Crystal, Space group, System, Functional, Remark, Result, observed
Ba4LaRu3O12, "R-3m, #166", -, PBEsol, not the ground state, DOS near E_F (about ±0.4 eV) 0.451 states/eV per atom; electron spin polarization in an energy window around E_F -32.17 %; max. atomic spin moment m_s 1.018 μB, -
HfZrCN, "P3m1, #156", "Cl_N (site 1 of 3), 1 of 9 replaced", r²SCAN, -, DOS near E_F (about ±0.4 eV) 0.248 states/eV per atom, -
Sb6S2Se2Te5, "P-1, #2", -, LDA, doubtful, DOS near E_F (about ±0.4 eV) 0.120 states/eV per atom, -
Rb2NaTiF6, Fm-3m, -, PBEsol, -, DOS near E_F (about ±0.4 eV) 0.420 states/eV per atom; electron spin polarization in an energy window around E_F 99.64 %; max. atomic spin moment m_s 0.762 μB, -
Sc4AuGa3, "P4/mmm, #123", -, HISS, -, DOS near E_F (about ±0.4 eV) 0.416 states/eV per atom, -
Ta2PdS6, "C2/m, #12", "Br_S (site 2 of 3), 1 of 18 replaced", r²SCAN+D3(BJ)-ATM, -, DOS near E_F (about ±0.4 eV) 0.158 states/eV per atom, -
Fe2CoAl, "Pmmm, #47", -, r²SCAN, -, DOS near E_F (about ±0.4 eV) 0.649 states/eV per atom; electron spin polarization in an energy window around E_F -34.13 %; max. atomic spin moment m_s 2.734 μB, -
ZrPd14In, "P4/mmm, #123", "neutral V_Pd (site 1 of 5), 32 atoms/cell", r²SCAN+D3(BJ)-ATM, -, DOS near E_F (about ±0.4 eV) 0.980 states/eV per atom, -
AlB7P6As2, "P3m1, #156", "neutral B_P (site 1 of 6), 48 atoms/cell", GFN1-xTB (tight binding), -, DOS near E_F (about ±0.4 eV) 0.073 states/eV per atom, -
TaW3Mo3N7, Cm, "Nb substituting for Mo (site 1 of 3), 1 in 9", PBEsol, -, DOS near E_F (about ±0.4 eV) 0.459 states/eV per atom, -
θ-manganese mononitride, "I4/mmm, #139", -, HSE06, -, DOS near E_F (about ±0.4 eV) 0.211 states/eV per atom; max. atomic spin moment m_s 3.744 μB, "MnN (theta-MnN, tetragonally distorted NaCl type, I4/mmm): ordered moment 3.3 μB (for Mn, 300 K, neutron powder diffraction)"
FeTi2Si2, "C2/m, #12", -, LDA, "doubtful: the average over energy may be far from the value at the Fermi level itself, and can even change the other way", DOS near E_F (about ±0.4 eV) 0.685 states/eV per atom, -
AlB2-type zirconium boride, -, "Fe_Zr, 1 of 8 replaced", r²SCAN, -, DOS near E_F (about ±0.4 eV) 0.145 states/eV per atom; electron spin polarization in an energy window around E_F -7.66 %; total magnetic moment per cell 3.951 μB; max. atomic spin moment m_s 3.305 μB, -
La2ZrPd9, "P4/mmm, #123", "neutral Pd_i, 24 atoms/cell", r²SCAN, -, DOS near E_F (about ±0.4 eV) 0.223 states/eV per atom, -
Hf3ZrC4, "P4/mmm, #123", -, HSE06, -, DOS near E_F (about ±0.4 eV) 0.100 states/eV per atom, -
Ti4Co7Ge6, Im-3m, "Zn substituting for Ge, 1 in 12", r²SCAN, -, DOS near E_F (about ±0.4 eV) 0.498 states/eV per atom, -
Y2Co12P7, "P-6, #174", "La_Y (15-fold site), 1 of 4 replaced", r²SCAN, -, DOS near E_F (about ±0.4 eV) 0.425 states/eV per atom; electron spin polarization in an energy window around E_F 14.46 %; total magnetic moment per cell 18.36 μB; max. atomic spin moment m_s 1.458 μB, -
BaIrNiSi2, I-4m2, -, OFR2, -, DOS near E_F (about ±0.4 eV) 0.537 states/eV per atom, -
TaNb3Co4P4, Pm, -, SOGGA11, -, DOS near E_F (about ±0.4 eV) 0.737 states/eV per atom; mixing enthalpy with respect to Pnma TaCoP and Pnma NbCoP -2.125 meV per atom, -
Hf2Mn3Ga, R-3m, "Sc substituting for Hf, 1 in 8", r²SCAN+SOC, -, DOS near E_F (about ±0.4 eV) 0.880 states/eV per atom, -
YRuP, "P-62m, #189", "neutral V_P (next to 3 Ru and 6 Y), 27 atoms/cell", vdW-DF3-opt1, -, DOS near E_F (about ±0.4 eV) 0.494 states/eV per atom, -
MgMo4Ir5, P4/mmm, -, r²SCAN, doubtful, DOS near E_F (about ±0.4 eV) 0.610 states/eV per atom, -
Sc8Si3Te4Se, "R-3m, #166", "neutral Te_Si, 32 atoms/cell", r²SCAN, -, DOS near E_F (about ±0.4 eV) 0.403 states/eV per atom, -
WOBr2I2, "C2/m, #12", "S_Br, 25% S doping", r²SCAN+rVV10, doubtful, DOS near E_F (about ±0.4 eV) 0.542 states/eV per atom, -
Hf3Rh4In, "R-3m, #166", "neutral V_Hf (14-fold site), 32 atoms/cell", HSE12, -, DOS near E_F (about ±0.4 eV) 0.470 states/eV per atom, -
SrHfB2C2, "P-3m1, #164", "neutral V_Hf, 24 atoms/cell", r²SCAN, -, DOS near E_F (about ±0.4 eV) 0.181 states/eV per atom, -
NdNi2P2, "I4/mmm, #139", "Ca_Nd, 1 of 5 replaced", PBEsol, doubtful, DOS near E_F (about ±0.4 eV) 1.230 states/eV per atom, -
Sn2Pt3S2Se8, P3m1, -, HSE06+D3(BJ), -, DOS near E_F (about ±0.4 eV) 0.092 states/eV per atom, -
V3Cu2, "I4/mmm, #139", "Ni_Cu, 1 of 10 replaced", HISS, -, DOS near E_F (about ±0.4 eV) 0.490 states/eV per atom, -
MgIn8, "I4/mmm, #139", "Sn_Mg, 1 of 4 replaced", SOGGA, -, DOS near E_F (about ±0.4 eV) 0.467 states/eV per atom, -
Y4AuGaO, "P2_1/m, #11", "neutral Au_Ga, 28 atoms/cell", optB88-vdW, -, DOS near E_F (about ±0.4 eV) 0.586 states/eV per atom, -
HfZr2TaS8, "C2/m, #12", "Bi_S (site 3 of 4), 1 of 16 replaced", SG4, -, DOS near E_F (about ±0.4 eV) 0.389 states/eV per atom, -